Simulation summary

crystal	symmetry	case	method	remark	calculated VBM–CBM gap [eV]	measured
tetragonal Sn₂Ag₂La	No. 139	(100) surface plane, 4.5-Å-thick slab	HSE12	-	0.00	-
monoclinic GaCd₂AgSe₄	No. 8	(010) surface plane, 10.4-Å-thick slab	TM	-	1.12	bulk GaCd2AgSe4 (phase not stated): band gap 1.7 eV (293 K, approximate value)
tetragonal In₄ZnPd	No. 123	(101) surface plane, 7.4-Å-thick slab	HSE06 hybrid DFT	-	0.00	-
orthorhombic CuGeNO	No. 26	(010) surface plane, 20.2-Å-thick slab	HSE06 hybrid DFT	-	2.08	-
wurtzite MnSe	-	-	r2SCAN+SOC	not the ground state	0.87	MnSe (P63mc): band gap 3.5 eV (nanostructure, optical gap)
monoclinic Y₆P₅As	No. 12	(010) surface plane, 11.9-Å-thick slab	r2SCAN meta-GGA	-	0.00	-
tetragonal Cu₈Si	No. 139	(110) surface plane, 16.0-Å-thick slab	r2SCAN meta-GGA	-	0.00	-
tetragonal Ca₂Ba₂P₂O	No. 139	-	TASK	-	1.55	-
BeZn2SeTe2	P3m1	(11-20) surface, 10.2 Å film	HISS	-	3.02	-
tetragonal LiNa₂PSe₄	No. 82	(100) surface plane, 10.7-Å-thick slab	DFT (PBEsol)	-	1.48	-
monoclinic ordered WGe₀.₅Si₁.₅	No. 11	(010) surface plane, 9.1-Å-thick slab	r2SCAN meta-GGA	-	0.00	-
rhombohedral Al₂Ga₄PSb₅	No. 146	-	HSE12s	-	0.67	-
hexagonal ScFrSe₂	No. 194	(112̄0) surface plane, 8.0-Å-thick slab	HSE06 hybrid DFT	-	2.78	-
orthorhombic AgS₂	No. 69	2D sheet, layer count 2	HSE06+D3(BJ)	-	0.26	-
monoclinic Al₄Ru₆SiGe	No. 12	-	HSE06 hybrid DFT	-	0.00	-
cubic GdMg₃	No. 225	-	LDA (VWN)	not the ground state	0.00	-